Calculated properties

| compound | symmetry | case | method | mean atomic volume [Å3/atom] | observed |
|---|---|---|---|---|---|
| LaLuAl2O6 | R32 | - | r²SCAN | 10.4 | - |
| Sr$_{3}$LaVO$_{6}$ | C2/c | - | PBE+U | 15.4 | - |
| L12 LaSn3 | Pm-3m | +2.25% uniaxial strain along [001] | GGA-PBEsol | 26.7 | unstrained LaSn3 (Pm-3m): volume 27.34 Å³/atom (diffraction) |
| WMo$_{2}$CoB$_{3}$ | Cmcm | - | GGA-PBE | 10.3 | - |